Within DFT-PBEsol, tetragonal InAu [P4/mmm, #123] is found to have a volume of 20 Å³ per atom.
trigonal Al2GaIn3N6 [P3m1, #156] (uniaxial strain ε = -3% along [0001]) was studied in DFT-PBEsol, where its mean transverse strain equals 0.916 %.
tetragonal NiPdGeSi [P4mm, #99] (ε_biax = +0.8% in the (100) plane) was studied in DFT-PBEsol, where its volume equals 13 Å³ per atom.
Within DFT-PBEsol, Ga2Al2N3Sb [Pm] (-1.5% biaxial strain in the (001) plane) is found to have a volume of 14 Å³ per atom.
hexagonal Ru3Mn9Eu2As7 [P-6, #174] was studied in PBE+U, where its lattice constant a equals 9.765 Å and its lattice constant c equals 3.815 Å.
Within PET-OMAD-S (machine-learned potential), rhombohedral Ga2In3NSb4 [R3m, #160] is found to have a lowest optical phonon at the zone centre (negative if imaginary) of 20.60 cm⁻¹.
Within DFT-r2SCAN, tetragonal TaCs3O8 [I-42m, #121] is found to have a volume of 19 Å³ per atom.
Within DFT-PBEsol, rock-salt BaSe (at 1 gigapascals) is found to have a volume of 35 Å³ per atom. Experimentally, BaSe (Fm-3m) at ambient pressure has a volume of 35.94 Å³/atom (diffraction).